Computed values

Task: estimate the HSE06@PBE result for Br3CaCs (P63/mmc).
Answer: computed direct band gap 5.638 eV

Task: estimate the GFN1-xTB (tight binding) result for beta-Si3N4 (P63/m) (+2% biaxial strain in the (0001) plane, other dimensions held).
Answer: computed direct band gap 4.777 eV
Experimentally, unstrained Si3N4 (Fd-3m) has a band gap of 5.05 eV.

Task: estimate the GGA-PBE result for Ti2C (R-3m).
Answer: average volume per atom 13.3 Å3/atom

Q: What does Vashishta (force field) give for 4H-CSi (uniaxial [0001] strain of +0.5%)?
A: The average volume per atom is 10.3 Å3/atom.
Measurements on unstrained CSi (R3m) find a volume of 10.34 Å³/atom (diffraction).